Simulation summary

[HSE06@PBE] Mg₄SeTe₃ in P3m1, no. 156, -1% biaxial strain parallel to (0001): calculated bandgap = 2.85 eV
[SevenNet-0 (machine-learned potential)] KEuHfNbO₆ in P4/nmm, no. 129: enthalpy of formation = -2.91 eV atom⁻¹
[DFT-PBE] Ta₄N₅ in I4/m, no. 87, +2% biaxial (110) strain at constant perpendicular cell length: DOS within ~0.2 eV of E_F = 0.178 states/eV per atom
[DFT-PBE] PtNiGeSi in Pmn2₁, no. 31: DOS at the Fermi level = 0.337 states/eV per atom
[r²SCAN0] LiMnPO₄ in P4̄2c, no. 112 (remark: doubtful: it includes the strain energy of another functional's geometry): energy relative to the I4̄ ordering = 6.039 meV/atom
[DFT (LDA)] Pb2SeTe, sheet: calculated bandgap = 0.80 eV
[PBE+D3(BJ)] NbReS3Te in P3m1: theoretical density = 7.425 g/cm3, average nearest-neighbor distance ⟨d_NN⟩ = 2.480 Å, cell length a = 3.278 Å, lattice constant c = 12.08 Å, ⟨d⟩ from the Re site to its 3 NNs = 2.375 Å
[MACE-MPA-0 (machine-learned potential)] InAl₃O₆ in R3, no. 146: lowest zone-center optical phonon frequency (negative if imaginary) = 167.8 cm⁻¹
[MACE-MPA-0 (machine-learned potential)] Sr₂RuFeO₆ in P4/mmm, no. 123, uniaxial [110] strain of +0.75%: E(ε) − E(0) = 0.390 meV/atom, axial stress under uniaxial loading (tensile positive) = 1.307 GPa
[DFT-PBEsol] SrZrGa₂Pb₂ in Amm2, no. 38: DOS within ~0.2 eV of E_F = 0.527 states/eV per atom
[PET-OMat-S (machine-learned potential)] Zr₃Si₃N₈ in R3, no. 146, +1.2% biaxial strain parallel to (0001): E(ε) − E(0) = 2.514 meV/atom, mean in-plane stress σ_∥ (positive = tensile) = 2.713 GPa
[DFT-PBEsol] SrSnO₃ in R3̄, no. 148, lattice fixed to that of CdSnO₃: electron effective mass = 0.35 m0
[HSE06@PBE] CdSnO₂ in P4mm, no. 99, under 3 GPa: calculated bandgap = 0.79 eV
[HSE06@PBE] Nb₂O₅ in I4/mmm, no. 139: calculated bandgap = 2.90 eV; vs measured: Nb2O5 (phase not stated): band gap = 3.4 eV (approximate)
[MACE-MPA-0 (machine-learned potential)] fresnoite (Ba₂TiSi₂O₈), +4.5% biaxial strain parallel to (001): V/N = 16.0 Å3/atom; vs measured: unstrained Ba2TiSi2O8 (P4bm): volume = 14.54 Å³/atom (diffraction)
[HSE03] SnSi₅C₆ in P3m1, no. 156, -3.6% biaxial strain parallel to (101̄0): calculated E_g^dir = 3.021 eV
[DFT-PBEsol] 6H-SiC in P63mc: calculated E_g^dir = 3.016 eV; vs measured: SiC (3C, F-43m): smallest direct gap = 6.0 eV (298 K)
[DFT-PBEsol] Na₅LiS₆ in Amm2, no. 38, +2.4% biaxial strain parallel to (010): longest S–X distance (X = first-shell neighbor) = 2.166 Å, out-of-plane strain ε_⊥ for the (010) orientation = -1.480 %
[HSE06@PBE] Ge₃Si₃N₈ in P6̄, no. 174, -2% biaxial strain parallel to (0001): calculated bandgap = 4.92 eV
[DFT (r2SCAN)] HfZrO₄ in Cmmm, no. 65: V/N = 12.6 Å3/atom
[DFT (LDA)] Cd₂SSe in P4/mmm, no. 123 (remark: doubtful): DOS within ~0.2 eV of E_F = 0.158 states/eV per atom
[PBE0] B20 CoGe in P213: calculated bandgap = 0.00 eV; vs measured: band gap = 0 eV (metallic, no gap)
[DFT-PBE] hexagonal diamond Si in P63/mmc: electron effective mass = 0.28 m0; vs measured: Si (phase not stated): electron mass = 0.19 m_e (light electrons (smaller of two masses))
[PET-OMat-S (machine-learned potential)] ZrW₃O₈ in P4̄m2, no. 115 (remark: doubtful: it relaxed to a cell whose proportions differ from the given one's by over 8%; without LO-TO splitting): highest optical phonon frequency at Γ = 589 cm⁻¹